## CuGe2Zr6 (space group P-62m)
vdW-DF2 results
volume: 21.3 Å³/atom

## As4Ga5P (space group I-4m2)
HSE06 results
volume: 22.4 Å³/atom

## AgNiPt4 (space group P4/mmm)
PBEsol results
volume: 14.5 Å³/atom

## Ag3InPd3Sb (space group Imm2)
PET-OMAD-S (machine-learned potential) results
volume: 17.0 Å³/atom

## AgBeCl4Cu (space group I-4)
M06-SX results
volume: 22.5 Å³/atom

## Co5PdNi6 (space group Cmmm)
r2SCAN results
volume: 11.0 Å³/atom

## Li2UBr6 (space group C2/m)
r2SCAN results
volume: 29.8 Å³/atom

## C5Ta2Zr4 (space group C2/m)
PBEsol results
volume: 13.1 Å³/atom

## Y2ZnSiN4 (space group Pm)
PBEsol results
volume: 14.9 Å³/atom

## MoPt2Cu (space group Cmmm)
EAM (force field) results
volume: 14.3 Å³/atom

## Ir5V3 (space group Amm2)
HSE06 results
volume: 13.5 Å³/atom

## LaPdAuSn2 (space group P4/nmm)
PET-MAD-S 1.6 (machine-learned potential) results
volume: 23.4 Å³/atom

## La2S3Se (space group Pc)
r2SCAN results
volume: 23.9 Å³/atom

## Mo7NbTa (space group Fmm2)
SevenNet-l3i5 (machine-learned potential) results
volume: 16.4 Å³/atom

## Zr2CoNi3Ge3 (space group Amm2)
HSE12s results
volume: 14.0 Å³/atom

## Ni8Ti (space group I4/mmm)
PBEsol results
volume: 10.7 Å³/atom

## In3Mg8 (space group C2/m)
PBEsol results
volume: 22.2 Å³/atom

## AlAs4Ga3 (space group Amm2)
r2SCAN results
volume: 22.8 Å³/atom

## Ba4Ge4Mg3Zn (space group Imm2)
r2SCAN results
volume: 30.1 Å³/atom

## Fe3PdNi6 (space group P21/m)
r2SCAN results
volume: 11.4 Å³/atom

## PSbSr3 (space group Pmmn)
HSE06 results
volume: 34.4 Å³/atom

## Ag4Au3Mg2 (space group C2/m)
r²SCAN+SOC results
volume: 17.3 Å³/atom

## CIn5N2P2 (space group C2/m)
PBEsol results
volume: 15.9 Å³/atom

## As3Cd3PbSb3Sn2 (space group Cm)
PET-OMat-S (machine-learned potential) results
volume: 33.3 Å³/atom

## BaGa2In6 (space group P4/mmm)
HSE06 results
volume: 26.7 Å³/atom

## Al3AsGaP3 (space group P3m1)
PBEsol results
volume: 21.0 Å³/atom

## AsNaS2 (space group C2/c)
PBEsol results
volume: 21.7 Å³/atom
experimental value: AsNaS2 (P21/c): volume = 23.13 Å³/atom (diffraction)

## Cu3In2 (space group P-3m1)
r²SCAN+rVV10 results
volume: 16.4 Å³/atom

## Ba2Pd2SSe3 (space group Pm)
PBEsol results
volume: 26.8 Å³/atom

## Pt4Sn (space group Imma)
r2SCAN results
volume: 16.5 Å³/atom

## Cu5Mo (space group P4/mmm)
r²SCAN+D3(BJ) results
volume: 11.9 Å³/atom

## lapieite (CuNiS3Sb)
r2SCAN results
volume: 18.7 Å³/atom